rVV10 gives rhombohedral ZrWSe4 [R3m, rhombohedral] (m/n superlattice, m = 2, n = 2) a V/N of 23.4 A^3/atom. PBEsol gives Mg2Ag2AsP [P4/nmm] (2 + 2 superlattice) a V/N of 18.0 A^3/atom. PBEsol gives CoSeS [Pmn21] a V/N of 15.0 A^3/atom. r2SCAN predicts that orthorhombic Nb2V2PdIn [Cmm2, orthorhombic] (m/n superlattice, m = 2, n = 2) has a V/N of 16.4 A^3/atom. rev-vdW-DF2 gives hexagonal bismuth selenochloride (BiSeCl) [P63mc, hexagonal] a V/N of 29.8 A^3/atom. PBEsol predicts that B2 NiMn [Pm-3m] has a V/N of 11.8 A^3/atom. In the lab, it shows a volume of 13.23 Å³/atom (diffraction). PBEsol predicts that PbFCl-type NdSeF has a V/N of 18.7 A^3/atom. LDA gives MoWGe4 [Cmme] (2 + 2 superlattice) a V/N of 14.6 A^3/atom. SevenNet-l3i5 (machine-learned potential) gives rhombohedral LaPrCu2O6 [R32, rhombohedral] (m/n superlattice, m = 1, n = 1) a V/N of 11.7 A^3/atom. r2SCAN predicts that GeHfO3 [R3m] has a V/N of 13.9 A^3/atom. PBEsol predicts that monoclinic Sr2La2LiCuS2Te4 [C2/m, monoclinic] (m/n superlattice, m = 2, n = 2) has a V/N of 27.6 A^3/atom. r2SCAN gives rhombohedral Nb2Ta2Co6AgIr [R3m, rhombohedral] (m/n superlattice, m = 2, n = 2) a V/N of 14.0 A^3/atom. PET-OMat-S (machine-learned potential) predicts that monoclinic Ir3PtCoNi [Pc, monoclinic] (m/n superlattice, m = 2, n = 2) has a V/N of 13.8 A^3/atom. MACE-MPA-0 (machine-learned potential) gives orthorhombic ZrSnGe2O8 [Cmmm, orthorhombic] (m/n superlattice, m = 1, n = 1) a V/N of 11.3 A^3/atom. HSE06+D3 predicts that rhombohedral AlGaSe2Te [R3m, rhombohedral] has a V/N of 25.1 A^3/atom. PBEsol gives rhombohedral CoPdMnNi [R-3m, rhombohedral] (m/n superlattice, m = 4, n = 4) a V/N of 11.6 A^3/atom. PBEsol predicts that orthorhombic Au8CuAgIn2 [Pmma, orthorhombic] (m/n superlattice, m = 2, n = 2) has a V/N of 17.2 A^3/atom. PET-MAD-S 1.6 (machine-learned potential) predicts that monoclinic Al2Si2SbP [Pc, monoclinic] (m/n superlattice, m = 2, n = 2) has a V/N of 23.1 A^3/atom. PET-OMat-S (machine-learned potential) predicts that tetragonal MgPbBi2 [P4/mmm, tetragonal] has a V/N of 29.7 A^3/atom. LDA predicts that tetragonal MoWCoNi [P4/nmm, tetragonal] (m/n superlattice, m = 1, n = 1) (remark: doubtful) has a V/N of 12.4 A^3/atom. SevenNet-0+D3(BJ) (machine-learned potential) gives tetragonal scheelite BiVO4 [I41/a] a V/N of 12.9 A^3/atom. Experimentally, BiVO4 (Pbcn) has a volume of 13.51 Å³/atom (diffraction). HSE06 predicts that tetragonal HfZrCu2SnSiP2 [P-4m2, tetragonal] (m/n superlattice, m = 2, n = 2) has a V/N of 16.2 A^3/atom. HSE06 gives rhombohedral Sc4Cu2ZnAl [R-3m, rhombohedral] a V/N of 18.4 A^3/atom. rigid-ion Morse (force field) gives tetragonal titanium dioxide (TiO2) [I41/amd, tetragonal] a V/N of 23.3 A^3/atom. Measurements on TiO2 (P42/mnm) find a volume of 10.38 Å³/atom (diffraction). MACE-MPA-0 (machine-learned potential) gives tetragonal CsAuS2 [P4/mbm, tetragonal] a V/N of 31.8 A^3/atom. MACE-MPA-0 (machine-learned potential) predicts that hexagonal TiPtIn [P63/mmc, hexagonal] has a V/N of 17.4 A^3/atom. PBEsol predicts that orthorhombic Cr4CoNiB4 [Pmmm, orthorhombic] (m/n superlattice, m = 1, n = 1) has a V/N of 8.6 A^3/atom. PET-OMat-S (machine-learned potential) predicts that ZrIn3 [I4/mmm] has a V/N of 23.0 A^3/atom. LAK predicts that Yb2PdPtSb2 [P-4m2] (1 + 1 superlattice) has a V/N of 24.7 A^3/atom. PET-OMat-S (machine-learned potential) predicts that orthorhombic Ba4Hg3Ga [Pmm2, orthorhombic] has a V/N of 38.7 A^3/atom. r2SCAN gives orthorhombic Ti3Ta [Pmmn, orthorhombic] a V/N of 17.4 A^3/atom. HSE06 predicts that orthorhombic Ti4Cu3Ni3 [Cmmm, orthorhombic] (m/n superlattice, m = 1, n = 1) has a V/N of 13.2 A^3/atom.